CdCl2-type Cl2Co by r2SCAN+rVV10 => calculated electronic band gap 1.49 eV [measured: optical gap 3.35 eV (single crystal, charge-transfer absorption edge)]
InZnBi in Cm by hybrid DFT (HSE06) => calculated electronic band gap 0.00 eV
Ge6Ta2Ti in C222, [001] axis strained uniaxially by +2.4% by BEEF-vdW => calculated electronic band gap 0.00 eV
CrNa2O4Sc in P2/m by DFT (PBEsol) => calculated electronic band gap 1.28 eV
As2CsO7V in C2, +3% equibiaxial strain in (010) by PBEsol+DMFT => calculated electronic band gap 1.19 eV
Cu2GaO4Sc in P-3m1 by DFT (PBEsol) => calculated electronic band gap 1.05 eV
Be3Mg3SeTe5 in P3m1 by DFT (PBEsol) => calculated electronic band gap 1.95 eV
AuCu5Sn6 in C2/m, [001], [010] shear strain component = +6.75% by DFT (r2SCAN) => calculated electronic band gap 0.00 eV
ordered Zr0.5Ti1.5Ge in Fmm2, +2.4% axial strain along [100] at fixed cross-section by DFT (r2SCAN) => calculated electronic band gap 0.00 eV
C3S8 in P-1, pressurized to 4.5 GPa by HISS => calculated electronic band gap 2.06 eV
BLiSe2 in I-42d by DFT (PBEsol) => calculated electronic band gap 1.82 eV
ordered In0.25Al0.75P in Amm2, under biaxial strain of +2% in the (100) plane, other dimensions fixed by evGW0@PBEsol => calculated electronic band gap 1.98 eV
GaNbF8 in Cmmm by hybrid DFT (HSE06) => calculated electronic band gap 5.45 eV
CFSr in C2/m, under biaxial strain of -4.5% in the (001) plane, other dimensions fixed by HSEsol => calculated electronic band gap 4.77 eV
AgAsCsRb in P21/m, constrained to the CsRbAgSb lattice by revM11 => calculated electronic band gap 4.79 eV
O3SnZn in R32 by DFT-LDA => calculated electronic band gap 1.11 eV [measured: O3SnZn (R-3): optical gap 3.7 eV (at an unstated temperature, by optical absorption)]
AuAg in P4/nmm by DFT (r2SCAN) => calculated electronic band gap 0.00 eV
Co3Pd2Si5 in P4/mmm, on the lattice of Co3Ni2Si5 by DFT (r2SCAN) => calculated electronic band gap 0.00 eV
AgCsS3 in C2/c, -1% equibiaxial strain in (001) by LAK => calculated electronic band gap 1.85 eV
BaFeP2Pt in F222 by DFT (r2SCAN) => calculated electronic band gap 0.00 eV
Mg3PbZn2S6 in P1 by hybrid DFT (HSE06) => calculated electronic band gap 2.66 eV
Mg4Pd2SrY in Amm2 by DFT (r2SCAN) => calculated electronic band gap 0.00 eV
Sr3HfFe2O9 in P4/mmm by PBEsol+DMFT => calculated electronic band gap 0.00 eV
rhombohedral Bi2Te3 in R-3m, +1.6% uniaxial strain along [0001] by DFT (r2SCAN) => calculated electronic band gap 0.78 eV [measured: unstrained Bi2Te3 (rhombohedral, R-3m): band gap 0.14 eV]
HfPt2S8Sn in C2/m, constrained to the HfSnPt2Se8 lattice by MS1 (remark: doubtful: so small a gap may close between the k-points) => calculated electronic band gap 0.05 eV
AuBe5-type Ni5U, under biaxial strain of +4.5% in the (111) plane, other dimensions fixed by r2SCAN+SOC => calculated electronic band gap 0.00 eV
WRu in Imma by optB86b-vdW => calculated electronic band gap 0.00 eV [measured: WRu (phase not stated): band gap 0 eV (a metal, no gap)]
Mg2O6SrU in R-3 by PBEsol+U+D4 => calculated electronic band gap 3.32 eV
RuSi2Ti2 in P4/mbm, [100] axis strained uniaxially by -2.4% by hybrid DFT (HSE06) => calculated electronic band gap 0.00 eV
Na2SbScTe4 in P2/m by rMS-RPBEl => calculated electronic band gap 1.06 eV
SSe4Sn6Te in P3m1, constrained to the Ge6SSe4Te lattice by hybrid DFT (HSE06) => calculated electronic band gap 0.00 eV
Al2Ti in I41/amd, under biaxial strain of +3% in the (001) plane, other dimensions fixed by DFT (PBEsol) => calculated electronic band gap 0.00 eV